Computed values

- cubic intermetallic AuSn3 [Fm-3m]: DFT-PBEsol density of states within about 0.2 eV of the Fermi level 0.457 states/eV per atom
- trigonal Ga3PAs2 [P3m1]: GFN1-xTB (tight binding) volume 23 Å³ per atom
- hexagonal Ni6BSi2 [P-62m], +1.6% equibiaxial strain in (10-10), other strain components zero: DFT-PBEsol density of states within about 0.2 eV of the Fermi level 0.458 states/eV per atom, energy relative to the unstrained cell 7.289 meV/atom, mean in-plane stress, positive in tension 7.511 GPa
- SnSSe, 2D sheet: DFT-PBE ionization energy 6.2 eV
- rutile HfO2 [P42/mnm]: MS2 (remark: doubtful: it includes the strain energy of another functional's geometry) formation energy -3.7 eV per atom; vs expt.: HfO2 (monoclinic, P21/c): formation enthalpy = -1145 kJ/mol
- rhombohedral K6NbVSe8 (potassium niobium vanadium selenide) [R3]: DFT-PBE volume 33 Å³ per atom
- orthorhombic nickel monosilicide (NiSi) [Pmmn]: DFT (r2SCAN) density of states within about 0.2 eV of the Fermi level 0.275 states/eV per atom, mean Fermi velocity 6.141 10⁵ m/s
- beta-SbO2 [C2/c]: DFT (r2SCAN) volume 13 Å³ per atom; vs expt.: volume = 12.66 Å³/atom (diffraction)
- Zr4Al2CN [P312]: PET-OMat-S (machine-learned potential) shear modulus (Hill average) 84.62 GPa, Young's modulus (Hill average) 206.9 GPa, highest zone-centre vibration of the computed cell 580.2 cm⁻¹, energy relative to the P-3m1 order -17.17 meV/atom
- monoclinic InCrBr3 (indium chromium bromide) [P2_1/c], under biaxial strain of -0.5% in the (001) plane: rev-vdW-DF2 (remark: doubtful: the gap is so narrow that the bands may be inverted) electron effective mass 1.10 electron masses
- orthorhombic Na2Bi2O3Se [Imm2]: PBE+D3(BJ) volume 21 Å³ per atom
- Ni [Fm-3m]: DFT-PBEsol transverse speed of sound in a polycrystal 3.420 km/s, elastic Debye temperature 520.9 K; vs expt.: transverse speed of sound = 2990 m/s (polycrystal, unmagnetized), Debye temperature = 390 K (295 K)